DFT results

Q: What does SevenNet-0 (machine-learned potential) give for Ir1 O3 Sr2 [Immm] (on the lattice of Ba2IrO3) (remark: without LO-TO splitting)?
A: The top zone-centre optical mode is 453 cm-1.

Task: estimate the PET-OMat-S (machine-learned potential) result for Nb2AlC [R-3m] (remark: without LO-TO splitting).
Answer: top zone-centre optical mode 644 cm-1

Q: What does r2SCAN give for Pb1 Se4 Sr3 [P4/mmm] (-1% biaxial strain in the (001) plane) (remark: without LO-TO splitting)?
A: The top zone-centre optical mode is 156 cm-1.

Task: estimate the HSE06 result for HfRuCuSi2 [I-4m2] (+2.25% biaxial strain in the (001) plane) (remark: without LO-TO splitting).
Answer: top zone-centre optical mode 533 cm-1

Q: What does PBEsol give for Al4 Ga1 N2 P3 [I-4m2] (-3.6% biaxial strain in the (001) plane) (remark: without LO-TO splitting)?
A: The top zone-centre optical mode is 593 cm-1.

Q: What does PBEsol give for Hf1 O8 Si2 Sn1 [Cmm2] (remark: without LO-TO splitting)?
A: The top zone-centre optical mode is 865 cm-1.

Q: What does PBEsol give for B2NP [R3m] (-0.75% biaxial strain in the (0001) plane) (remark: without LO-TO splitting)?
A: The top zone-centre optical mode is 1066 cm-1.

Task: estimate the r2SCAN result for bronze-phase TiO2 (+0.5% uniaxial strain along [010]) (remark: without LO-TO splitting).
Answer: top zone-centre optical mode 850 cm-1
Experiment gives TiO2 (C2/m) a highest zone-centre phonon of 857 cm⁻¹ (nanostructure, Raman spectroscopy).

Task: estimate the PBEsol result for Ba1 Pt1 Sn3 [I4mm] (remark: without LO-TO splitting).
Answer: top zone-centre optical mode 175 cm-1

Task: estimate the PBEsol result for ordered Cd0.75Zn0.25Se [R3m] (remark: without LO-TO splitting).
Answer: top zone-centre optical mode 221 cm-1

Q: What does HSE06 give for Ru3 Zn1 [P-6m2] (remark: doubtful: differences from other cells or methods may come from unequal k-meshes, smearings or other settings; without LO-TO splitting)?
A: The top zone-centre optical mode is 285 cm-1.

Task: estimate the HSE06 result for Cu1 Ir1 V1 W1 [Pmmm] (remark: without LO-TO splitting).
Answer: top zone-centre optical mode 286 cm-1